First-principles data

At the vdW-DF-cx level, CuZnTaSe4 [I222] shows a magnetic moment per atom of 0.00 Bohr magnetons per atom.

According to r²SCAN+D4, Ir<sub>4</sub>Se<sub>3</sub>Br<sub>6</sub> [P1] has a V/N of 23.4 Å^3/atom.

At the r²SCAN level, BiBa<sub>2</sub>Rb<sub>3</sub>I<sub>4</sub> [P6<sub>3</sub>/mmc] shows a heat of formation of -1.65 eV per atom.

According to r²SCAN, BeLiSb [P6<sub>3</sub>mc] has a V/N of 16.9 Å^3/atom. When it is measured, the volume is 16.78 Å³/atom (diffraction).